compound; space group; system; experimental value; functional; remark; result
cesium potassium palladium carbide (CsKPdC2); No. 156; -; -; r²SCAN; -; volume 27.0 Å³ per atom
beryllium cadmium zinc telluride (BeCd2ZnTe4); No. 160; -; -; LDA; -; calculated lowest direct bandgap 0.844 eV
nickel germanide (NiGe2); No. 225; -; -; r²SCAN; -; "electron-phonon coupling constant λ 0.404; electronic mean free path at room temperature 9.482 nm"
sodium cesium iodide (Na4CsI5); No. 71; -; -; PET-MAD-S 1.6 (machine-learned potential); without LO-TO splitting; highest-frequency Γ mode without LO–TO splitting 158 cm-1
FrPdS2; Cmcm; -; -; PET-MAD-S 1.6 (machine-learned potential); "doubtful: it relaxed to a cell whose proportions differ from the given one's by over 8%; without LO-TO splitting"; highest-frequency Γ mode without LO–TO splitting 329 cm-1
intermetallic CdRhNiHg; No. 216; -; -; rMS-RPBEl; -; "density of states N(E) averaged over approximately EF ± 0.2 eV 0.374 states/eV per atom; average Fermi velocity 5.077 10⁵ m/s"
scandium nickel germanide (Sc2Ni2Ge); No. 71; -; -; HSE03; -; density of states N(E) averaged over approximately EF ± 0.2 eV 0.499 states/eV per atom
Zr2Cu2GeSiSb2; No. 115; in the unit cell of Zr2Cu2GeSiAs2; -; r²SCAN; -; electrical resistivity at 300 K 20.1 μΩ cm
CO2; No. 167; -; CO2 (alpha-CO2 (cubic), Pa-3): highest zone-centre phonon 2344 cm⁻¹ (film, 65 K, infrared transmission spectroscopy); HSE06+D3(BJ); without LO-TO splitting; highest-frequency Γ mode without LO–TO splitting 2444 cm-1
vanadium selenide (VSe2); No. 160; at 4 GPa; -; rVV10; -; "density of states N(E) averaged over approximately EF ± 0.2 eV 0.448 states/eV per atom; average Fermi velocity 2.008 10⁵ m/s; spin polarisation near the Fermi level -61.85 %; highest spin magnetic moment among all atomic sites 0.839 μB"
K3In2I5; I4/mmm; -; -; PET-OMat-S (machine-learned potential); -; ΔHf -1.19 eV atom⁻¹
ZnHgC4N4Se3S; No. 1; -; -; PBEsol; -; frequency of the lowest Γ-point optical mode (negative values denote imaginary frequencies) 36.56 cm-1
sodium barium arsenide (NaBaAs); No. 129; -; -; PET-OMat-S (machine-learned potential); -; ΔHf -0.84 eV atom⁻¹
Nb2AsP; No. 7; -; -; vdW-DF3-opt1; -; volume 16.6 Å³ per atom
MgZn3S2Se2; No. 5; -; -; SG4; doubtful: it includes the strain energy of another functional's geometry; ΔE_mix vs. I-42d Mg2SSe and I-42d Zn2SSe 8.637 meV/atom
Hf3S4Te2; No. 12; biaxially strained by +2% in the (100) plane; -; rVV10; -; "density of states N(E) averaged over approximately EF ± 0.2 eV 0.135 states/eV per atom; strain energy 3.230 meV/atom; average in-plane normal stress (+ tensile, − compressive) 1.026 GPa"